Q: What does r²SCAN give for the HfTiAl(11$\bar{2}$4) surface (space group P6$_3$/mmc, hexagonal)?
A: The surface energy is 2.1 J/m^2.

Q: What does r²SCAN give for BaSeO3 (space group P21/m)?
A: The ε$_∞$ (r2SCAN) is 3.25.

Task: estimate the r2SCAN+rVV10 result for orthorhombic Sb$_2$Se$_3$ (space group Pnma, orthorhombic).
Answer: magnetization M 0.0 μ_B/atom

Q: What does r2SCAN+rVV10 give for BaHfS$_3$ (space group Pnma, orthorhombic)?
A: The compression modulus is 82 GPa.

Task: estimate the HSE06 result for FeTi2O5 (space group Cmcm).
Answer: thermal-conductivity-weighted median phonon mean free path at room temperature from HSE06 BTE calculations 50.7 nm and fraction of the scattering of heat-carrying phonons arising from four-phonon (4ph) processes in an HSE06 Boltzmann transport calculation at room temperature 8.7 %

Q: What does r2SCAN+rVV10 give for CaHgO$_2$ (space group R$\bar{3}$m, rhombohedral)?
A: The formation energy from the elements is -2.0 eV per atom.

Q: What does r²SCAN give for Li6UO6 (space group R-3m)?
A: The compression modulus is 84 GPa.

As measured, Ga2AlN3 (alloy, P63mc) has a band gap of 4.09 eV (film, photoluminescence peak).
Task: estimate the HSE06 result for Ga$_2$AlN$_3$ (space group Imm2, orthorhombic).
Answer: calculated band gap 3.8 eV